{"compound": "Sn4KSe8", "space_group": "No. 166", "method": "Ziman's formula (on r2SCAN's electron-phonon coupling, with PBEsol's spin-orbit correction)", "relative increase in electron-phonon resistivity with temperature at 300 K in r²SCAN (spin-orbit correction included, if any) [% per K]": 0.348}
{"compound": "Sn3Hf5B(21-30) surface", "space_group": "No. 193", "method": "r²SCAN", "surface energy per unit area [J/m²]": 1.57}
{"compound": "Hf2O9As2", "space_group": "No. 12", "method": "r²SCAN", "shear modulus [GPa]": 45, "E [GPa]": 115}
{"compound": "LiAlTe2", "space_group": "I-42d", "system": "bands: hse06, direction: fastest, kelvin: 300, field: 100, length: 50, height: 0.28", "method": "ensemble Monte Carlo (on r2SCAN's valleys corrected by HSE06, with an input set by hand)", "remark": "with an input chosen by hand", "peak electron drift velocity [10⁷ cm/s]": 0.88, "electric field to reach 90% of the maximum electron drift velocity [kV/cm]": 76, "field E_peak of maximum electron drift velocity [kV/cm]": 110, "electron velocity roll-off from the peak field Ep to 2E_p [%]": 21, "electron drift velocity at 100 kV/cm [10⁷ cm/s]": 0.87, "electron ⟨E⟩ at 100 kV/cm [eV]": 0.138}
{"compound": "Gd2CuO4 (gadolinium copper oxide)", "space_group": "No. 139", "system": "(101) slab", "method": "r²SCAN", "surface energy per unit area [J/m²]": 1.20}
{"compound": "Cu2SiS3", "space_group": "No. 36", "method": "perturbation theory (r2SCAN)", "high-frequency dielectric constant used as input to AMSET": 7.8}
{"compound": "ZrLu2O5", "space_group": "No. 63", "method": "Boltzmann equation in r2SCAN", "off-diagonal share of the lattice thermal conductivity at 300 K from r2SCAN Boltzmann transport [%]": 2.36, "κL,max/κL,min at 300 K (r2SCAN, BTE)": 1.60, "smallest principal value of the lattice thermal conductivity tensor at 300 K from the Boltzmann transport equation with r²SCAN [W/(m K)]": 8.69, "average frequency-normalised phonon linewidth at 300 K (Boltzmann transport, r2SCAN) [%]": 1.69, "r2SCAN direction-averaged lattice thermal conductivity κL at 300 K [W/(m K)]": 11.8}
{"compound": "gamma-Y2Si2O7", "space_group": "P21/c", "method": "r²SCAN", "lattice thermal conductivity κa at 300 K from r2SCAN BTE calculations [W/(m K)]": 5.61, "κph(300 K) parallel to b from the Peierls–Boltzmann equation at the r²SCAN level [W/(m K)]": 5.71, "c-axis phonon thermal conductivity κph at T = 300 K (Boltzmann transport equation, r²SCAN meta-GGA) [W/(m K)]": 6.18, "phonon mean free path at 50% cumulative lattice thermal conductivity at 300 K (BTE, r2SCAN) [nm]": 36.3, "isotopically pure average lattice thermal conductivity at 300 K (r2SCAN, BTE) [W/(m K)]": 5.88, "τ_4ph⁻¹/τ_tot⁻¹ for heat-carrying modes (r2SCAN-BTE, T = 300 K) [%]": 12.6, "observed": "Y2Si2O7 (C2/m): thermal conductivity = 6.5 W/(m K) (polycrystal, 295 K, TDTR on single grains), thermal conductivity = 5.4 W/(m K) (295 K)"}
{"compound": "stannite Cu2CdSiTe4", "space_group": "I-42m", "system": "gap: own, wavelength: 1550, thickness: 500", "method": "r2SCAN with independent particles and r2SCANh's gap, at 1550 nm", "refractive index n at 1550 nm (below the direct band gap)": 3.16, "birefringence Δn at 1550 nm for a photon energy below the direct gap": 0.104}
{"compound": "NiEr2S", "space_group": "No. 63", "method": "isotropic Eliashberg theory in r2SCAN", "r2SCAN-based isotropic Migdal–Eliashberg critical temperature corrected for spin-orbit interaction where applicable [K]": 1.5}
{"compound": "BiAl2As", "space_group": "No. 115", "method": "r2SCAN+rVV10", "bulk modulus B0 [GPa]": 59}
{"compound": "Cu3BiO6", "space_group": "No. 65", "method": "Meep, on r2SCAN", "extinction ratio of the wire grid at 248 nm [dB]": 12.9, "WGP transmittance at 248 nm [%]": 47}